Task: estimate the HSE06 hybrid DFT result for AuCoO2 [P63/mmc] (-1.5% uniaxial strain along [0001]) (remark: doubtful: two programs disagree under PBEsol).
Answer: lattice parameter c 11.88 Å, shortest Au–X distance (X in the first shell) 2.053 Å and maximum first-shell bond length around gold 2.053 Å

Task: estimate the r2SCAN meta-GGA result for Rb2K2CdBi2 [R-3m] ((10-10)-plane biaxial strain: +2%).
Answer: lattice parameter c 30.71 Å, crystal density 3.636 g cm⁻³, average nearest-neighbour interatomic distance 3.310 Å, shortest Cd–X distance (X in the first shell) 2.760 Å, maximum first-shell bond length around cadmium 2.760 Å and out-of-plane strain normal to (10-10) -1.052 %

As measured, unstrained NbIr (L1_0, P4/mmm) has a density of 15.2 g/cm³. As measured, unstrained NbIr (P4/mmm) has a = 2.848, c = 3.863 Å (diffraction).
Task: estimate the r2SCAN meta-GGA result for L10 NbIr ((100)-plane biaxial strain: -0.8%).
Answer: lattice parameter c 3.844 Å, crystal density 15.07 g cm⁻³, average nearest-neighbour interatomic distance 2.789 Å, shortest Nb–X distance (X in the first shell) 2.789 Å, maximum first-shell bond length around niobium 2.879 Å and out-of-plane strain normal to (100) 0.669 %

Task: estimate the r2SCAN meta-GGA result for TiPt2Al5 [I4/mmm] (+2.4% uniaxial strain along [100]).
Answer: lattice parameter c 14.74 Å, crystal density 7.763 g cm⁻³, average nearest-neighbour interatomic distance 2.590 Å, shortest Pt–X distance (X in the first shell) 2.504 Å, maximum first-shell bond length around platinum 2.921 Å and mean strain normal to the load axis -0.553 %

Experiment gives C14H12F4I2N2 (P21/c) a = 11.057, b = 5.703, c = 14.014 Å (123 K, X-ray diffraction, on the paper's own axes).
Task: estimate the HSE06+D3 result for C14H12F4I2N2 [P21/c] (remark: doubtful: two programs disagree under rVV10).
Answer: lattice parameter c 13.58 Å

Measurements on MnRe2O8 (P-3m1) find c = 6.075 Å (single crystal, 295 K, single-crystal X-ray diffraction).
Task: estimate the r2SCAN+rVV10 result for MnRe2O8 [P-3m1] (remark: not the ground state; doubtful).
Answer: lattice parameter c 5.914 Å

Task: estimate the r2SCAN meta-GGA result for VAg3 [I4/mmm] (remark: not the ground state; doubtful).
Answer: lattice parameter c 8.194 Å

Measurements on unstrained Ta2VO6 (trirutile, P42/mnm) find a = 4.758, c = 9.159 Å.
Q: What does r2SCAN meta-GGA give for trirutile Ta2VO6 ((100)-plane biaxial strain: -1%) (remark: not the ground state)?
A: The lattice parameter c is 9.034 Å, the crystal density is 8.172 g cm⁻³, the average nearest-neighbour interatomic distance is 1.995 Å, the shortest O–X distance (X in the first shell) is 1.976 Å, the maximum first-shell bond length around oxygen is 2.102 Å and the out-of-plane strain normal to (100) is 1.233 %.